Task: estimate the r²SCAN result for neutral antisite Ti on the Al sublattice (Ti_{Al}) in TiNiAl2 (No. 123) (32-atom cell, from the pure elements).
Answer: formation energy 0.9 eV

Task: estimate the r²SCAN result for Sn substituting for In (Sn_{In}) in Zr2PdCu3In2 (No. 115) (1 in 8).
Answer: lattice constant a 4.564 Å, lattice constant c 6.421 Å, mean distance from the doped site to its 14 nearest neighbours 2.980 Å and change in volume per atom 0.088 %

Task: estimate the HSE06 result for a slab model of the (110) surface of ordered W0.5Mo0.5Ge2 (about 9 Å thick).
Answer: density of states within about 0.2 eV of the Fermi level 0.420 states/eV per atom

Q: What does PBEsol give for Li substituting for Fe in B2 CoFe (Pm-3m) (1 in 16)?
A: The substitution energy is 0.2 eV.

Q: What does HSE06 give for the (001) surface of SrY2F8 (C2) (15.4 Å film)?
A: The computed band gap is 8.4 eV.

Q: What does mBEEF give for Sn substituting for Zn in Ca2Mg3Zn (R-3m) (1 in 4) (remark: doubtful: it includes the strain energy of another functional's geometry)?
A: The substitution energy is -1.1 eV.

Q: What does r²SCAN give for Si substituting for Li (Si_{Li}) in LiLa2FeO6 (No. 148) (1 in 4) (remark: not the ground state)?
A: The net spin moment of the cell is 15 μB and the largest spin moment on one atom is 3.185 μB.

Task: estimate the HSE06 result for Ca substituting for Pb in rock-salt PbSe (Fm-3m) (1 in 16).
Answer: computed widest gap near the Fermi level 0.799 eV and computed gap between filled and empty levels 0.799 eV
When undoped PbSe (Fm-3m) is measured, the band gap is 0.26 eV (295 K, optical absorption edge).

Q: What does HSE06 give for GeGa2O4 (No. 40)?
A: The computed widest gap near the Fermi level is 4.634 eV and the computed gap between filled and empty levels is 4.634 eV.

Task: estimate the PBEsol result for Cr substituting for Pd (Cr_{Pd}) in PdPbF6 (No. 166) (1 in 4).
Answer: net spin moment of the cell 2 μB and largest spin moment on one atom 1.681 μB

Task: estimate the r2SCAN+D3(BJ)-ATM result for RuAgO4 (P-1).
Answer: density of states within about 0.4 eV of the Fermi level 0.440 states/eV per atom

Task: estimate the PBEsol result for a slab model of the (100) surface of W3Al8 (about 13 Å thick ({320} on the underlying tetragonal axes)).
Answer: density of states within about 0.2 eV of the Fermi level 0.486 states/eV per atom